DFT results

crystal & space group & theory & remark & formation energy per atom [eV/atom] & experimental value \\
\hline
β-MgMoO4 & C2/m & r2SCAN+D3 & D3 may have made this false & -2.5 & formation enthalpy = -1400 kJ/mol (298 K, Kubaschewski's thermochemical tables) \\
Sn$_7$Ru$_3$ & No. 229 & SCAN & - & -0.2 & - \\